HSE06 + SOC gives Cu₂CdSnTeSe₃ (Cm) a largest eigenvalue of the hole effective mass tensor of 1.3 mₑ, a density of states effective mass of holes of 0.51 mₑ and an effective valence band density of states (300 K) of 9.1e+18 cm⁻³.

DFT-HSE06 predicts that Sr2RhZrO6 (C2/m) has a largest eigenvalue of the hole effective mass tensor of 2.9 mₑ, a density of states effective mass of holes of 2.6 mₑ and an effective valence band density of states (300 K) of 1e+20 cm⁻³.

HSE06 + SOC gives CdIn₂SnAs₄ (I4̄2m) a largest eigenvalue of the hole effective mass tensor of 0.48 mₑ, a density of states effective mass of holes of 0.38 mₑ and an effective valence band density of states (300 K) of 5.9e+18 cm⁻³.

HSE06 + SOC gives ScInSe2 (R3m) a largest eigenvalue of the hole effective mass tensor of 0.44 mₑ, a density of states effective mass of holes of 0.27 mₑ and an effective valence band density of states (300 K) of 3.5e+18 cm⁻³.

HSE06 + SOC gives Ag₂CuSbS₄ (I4̄2m) a largest eigenvalue of the hole effective mass tensor of 0.68 mₑ, a density of states effective mass of holes of 1.0 mₑ and an effective valence band density of states (300 K) of 2.7e+19 cm⁻³.

DFT-HSE06 predicts that TiNb₃S₆ (P6₃22) has a largest eigenvalue of the hole effective mass tensor of 0.24 mₑ, a density of states effective mass of holes of 0.15 mₑ and an effective valence band density of states (300 K) of 1.5e+18 cm⁻³.

HSE06 + SOC gives CaCuP (P63/mmc) a largest eigenvalue of the hole effective mass tensor of 0.81 mₑ, a density of states effective mass of holes of 0.33 mₑ and an effective valence band density of states (300 K) of 4.7e+18 cm⁻³. As measured, CaCuP (P63/mmc) has a hole mass of 0.44 m_e (film).

HSE06 + SOC predicts that Cu₂HgGeTe₃S (Cm) has a largest eigenvalue of the hole effective mass tensor of 0.91 mₑ, a density of states effective mass of holes of 0.33 mₑ and an effective valence band density of states (300 K) of 4.9e+18 cm⁻³.

HSE06 + SOC gives Ag₂CdGeTe₂Se₂ (Fmm2) a largest eigenvalue of the hole effective mass tensor of 2.2 mₑ, a density of states effective mass of holes of 0.37 mₑ and an effective valence band density of states (300 K) of 5.7e+18 cm⁻³.

HSE06 + SOC predicts that CuGeSiP₃ (Cm) has a largest eigenvalue of the hole effective mass tensor of 6.4 mₑ, a density of states effective mass of holes of 1.1 mₑ and an effective valence band density of states (300 K) of 2.8e+19 cm⁻³.

HSE06 + SOC predicts that Ag₂HgSnTeSe₃ (Cm) has a largest eigenvalue of the hole effective mass tensor of 2.5 mₑ, a density of states effective mass of holes of 0.41 mₑ and an effective valence band density of states (300 K) of 6.7e+18 cm⁻³.